Calculated properties

At the PBEsol+DMFT level, rhombohedral BaNiZn$_2$ (space group R3m) shows a largest lasting moment of a d shell in the paramagnet of 0.040 μB, a largest instantaneous moment of a d shell of 0.862 μB and a mass enhancement of the quasiparticles of 1.077.
At the PET-MAD-S 1.6+D3(BJ) (machine-learned potential) level, t-selenium (shear strain of +2.25% between the [0001] and [1$\bar{1}$00] directions) shows an energy relative to the unstrained cell of 0.702 meV/atom and a shear stress of 0.354 GPa.
At the PBEsol level, tetragonal OSbSe (space group I4/mmm) shows a volume of 18.8 Å³ per atom.
At the AM05 level, NiAs-type aluminum arsenide (uniaxial strain ∥ [0001]: +1%) shows a lowest optical phonon at the zone centre (negative if imaginary) of 154.8 cm⁻¹.
At the DD-PBE0 level, rhombohedral MgS$_4$Sc$_2$ (space group R3m) shows a calculated band gap of 1.99 eV. When MgS4Sc2 (Fd-3m) is measured, the band gap is 3.0 eV (powder, 300 K, optical).
At the TM level, rhombohedral AsSSc$_2$ (space group R$\bar{3}$m) shows a density of states within about 0.2 eV of the Fermi level of 0.368 states/eV per atom and a mean Fermi velocity of 6.338 10⁵ m/s.
At the PBEsol level, trigonal GeMo$_2$ (space group P$\bar{3}$1m) shows a lowest optical phonon at the zone centre (negative if imaginary) of 27.34 cm⁻¹.
At the r2SCAN level, trigonal MgSeTe$_2$Zn$_2$ (space group P3m1) shows a calculated band gap of 1.07 eV.
At the HSE06 level, monoclinic O$_8$PbSi$_2$Sn (space group P2/m) shows a calculated smallest direct gap of 2.570 eV.
According to PBEsol, monoclinic CdMgS$_3$TeZn$_2$ (space group Cm) has a volume of 23.4 Å³ per atom.
At the LDA level, rhombohedral NZr$_2$ (space group R$\bar{3}$m) shows a density of states within about 0.2 eV of the Fermi level of 0.664 states/eV per atom and a mean Fermi velocity of 4.090 10⁵ m/s.
At the MACE-MPA-0 (machine-learned potential) level, MgCd2Zn3S6 (space group P3m1) shows a bulk modulus of 59 GPa.